[MACE-MPA-0 (machine-learned potential)] rhombohedral Cl5CuNa4 (R3m): formation energy per atom = -1.6 eV/atom
[r2SCAN+D3(BJ)-ATM] tetragonal germanium tetrabromide (I-42m), at 4.5 GPa (remark: doubtful): hole effective mass (harmonic mean over directions) = 0.740 m_0
[r2SCAN meta-GGA] orthorhombic Cd4S7Sn3 (Imm2): electronic DOS in a window of about ±0.4 eV centered on the Fermi energy = 0.082 states/eV per atom
[PET-MAD-S 1.6 (machine-learned potential)] Ag2SnTe3 (Cmc21): Voigt–Reuss–Hill shear modulus = 11.58 GPa, polycrystalline Young's modulus (Hill) = 31.79 GPa, Hill-averaged Poisson ratio = 0.373, polycrystalline longitudinal sound velocity = 3.113 km s⁻¹, polycrystalline shear wave velocity = 1.402 km s⁻¹, elastic Debye temperature θ_D = 145.8 K
[DFT (PBEsol)] tetragonal Co4NiPt5 (P4/mmm), at 1.5 GPa: magnetic moment = 1.0 μ_B/atom
[DFT (PBEsol)] cubic ordered SnAs0.75P0.25 (Pm-3m): lowest zone-center optical phonon frequency (negative if imaginary) = 39.39 cm⁻¹
[SCAN] In2PAs (P-3m1), P-3m1 order with 25% unlike pairs: electronic DOS in a window of about ±0.4 eV centered on the Fermi energy = 0.345 states/eV per atom
[HSE06 hybrid DFT] trigonal O8SbSiSrV (P3) (remark: doubtful: it includes the strain energy of another functional's geometry): formation energy per atom = -2.3 eV/atom
[r2SCAN+rVV10] CdLa2MnO6 (R3), R3 order with 43% unlike pairs (remark: doubtful: it includes the strain energy of another functional's geometry): energy relative to the R-3 ordering = 87.12 meV/atom
[PET-OMat-S (machine-learned potential)] rock-salt tantalum carbide (Fm-3m): volume = 11 Å³ per atom [measured: volume = 11.04 Å³/atom (diffraction)]
[vdW-DF-cx] rhombohedral Ba2IKO6 (R-3), +0.8% uniaxial strain along [11-20]: electron effective mass m* = 0.57 m_0
[PET-MAD-S 1.6 (machine-learned potential)] monoclinic Cu5Pd4 (C2/m): lowest zone-center optical phonon frequency (negative if imaginary) = 73.25 cm⁻¹
[DFT (PBEsol)] cubic Fe13Ge3 (Pm-3m), +1.5% uniaxial strain along [111]: a-axis length = 5.644 Å, ρ = 8.719 g/cc, average distance from each atom to its closest neighbor = 2.425 Å, shortest center-to-vertex distance in the Fe coordination polyhedron = 2.412 Å, maximum distance from Fe to its first-shell neighbors = 2.494 Å, mean transverse strain ε_trans = -0.292 % [measured: unstrained Fe13Ge3 (Pm-3m): a = 5.763 Å]
[r2SCAN meta-GGA] orthorhombic Au2GaMg2 (Fdd2): electronic DOS in a window of about ±0.2 eV centered on the Fermi energy = 0.298 states/eV per atom, relative total energy (Immm phase taken as zero) = 30.04 meV/atom
[MACE-MPA-0 (machine-learned potential)] tetragonal Sb2TaTi5 (P-4m2): lowest zone-center optical phonon frequency (negative if imaginary) = 91.93 cm⁻¹
[MACE-MPA-0 (machine-learned potential)] cubic CaH6OsSr (F-43m): lowest zone-center optical phonon frequency (negative if imaginary) = 117.3 cm⁻¹
[rMGGAC] hexagonal zinc telluride (P63mc), -2% uniaxial strain along [11-20]: hole effective mass (harmonic mean over directions) = 0.379 m_0 [measured: unstrained ZnTe (F-43m): hole mass = 0.65 m_e (298 K)]
[WC] Ti2Nb3MoC4 (P3m1): electronic DOS in a window of about ±0.2 eV centered on the Fermi energy = 0.741 states/eV per atom
[PET-OMat-S (machine-learned potential)] Mn2CoInN (P4/mmm), -2% biaxial strain in the (001) plane: volume = 11 Å³ per atom
[r2SCAN+D3(BJ)-ATM] triclinic C8H7BrS2 (P-1): static dielectric constant ε_0 = 4
[r2SCAN meta-GGA] BaNb2O6 (Pmma), +2.4% biaxial strain in the (001) plane (remark: doubtful: the result may have an error that comes from the set-up or the analysis): electron effective mass m* = 0.69 m_0
[PET-OMat-S (machine-learned potential)] Sr2CuO2Cl2 (I4/mmm), +2% uniaxial strain along [110]: E_strained − E_unstrained = 2.889 meV/atom, uniaxial stress (+ tensile, − compressive) = 2.505 GPa
[PBEsol0] tetragonal AgCuHgSnTe4 (I-4), +3% uniaxial strain along [100] (remark: doubtful: the run may have ended in a false, metastable or unconverged electronic or spin state): calculated smallest valence-to-conduction band gap at the same k-point = 0.248 eV
[r2SCAN+D3(BJ)] rhombohedral InScSeTe2 (R-3m), R-3m order with 33% unlike pairs: volume = 29 Å³ per atom
[r2SCAN meta-GGA] rhombohedral GeLa2MgO6 (R-3), -1% biaxial strain in the (0001) plane: E_strained − E_unstrained = 2.995 meV/atom, avg. in-plane stress (+ = tension) = -3.715 GPa
[BEEF-vdW] monoclinic Al7Cu6Ni (P2/m) (remark: doubtful): electronic DOS in a window of about ±0.4 eV centered on the Fermi energy = 0.252 states/eV per atom
[WC] triclinic ordered CsSbTe0.5Se1.5 (P1): electron effective mass m* = 0.64 m_0
[DFT (PBEsol)] wadsleyite (magnesium orthosilicate) (Imma), +3.6% biaxial strain in the (001) plane, other dimensions held (remark: doubtful): hole effective mass (harmonic mean over directions) = 2.115 m_0
[PET-OMat-S (machine-learned potential)] tetragonal In2Ni5Sn (I4/mmm): lowest zone-center optical phonon frequency (negative if imaginary) = -63.53 cm⁻¹
[r2SCAN meta-GGA] triclinic AlCo2Cu4 (P1): ρ = 8.132 g/cc, average distance from each atom to its closest neighbor = 2.483 Å, a-axis length = 4.333 Å, unit-cell parameter b = 4.427 Å, lattice constant c = 4.455 Å, Al-site bond length averaged over the 12 nearest neighbours = 2.553 Å
[r2SCAN meta-GGA] Sr3SiO (Pnma), +2.25% shear strain between [010] and [001]: calculated VBM–CBM gap = 0.6 eV [measured: unstrained Sr3SiO (Pnma): band gap = 0.84 eV (powder, diffuse reflectance)]
[rev-vdW-DF2] orthorhombic Br5ClO6Os3 (Fmm2), -1% uniaxial strain along [100]: volume = 21 Å³ per atom